According to PET-OMAD-S (machine-learned potential), HfTi2N3 [I4/mmm] has a volume of 10 Å³ per atom.
At the PBEsol level, orthorhombic ZnCdSSe [#26] shows a volume of 23 Å³ per atom.
According to PBEsol, Zn2Cd2S3Se [Cm] has a volume of 23 Å³ per atom.
At the EAM (force field) level, hcp Ni shows a volume of 11 Å³ per atom. Experimentally, Ni (Fm-3m) has a volume of 10.94 Å³/atom (293 K, diffraction).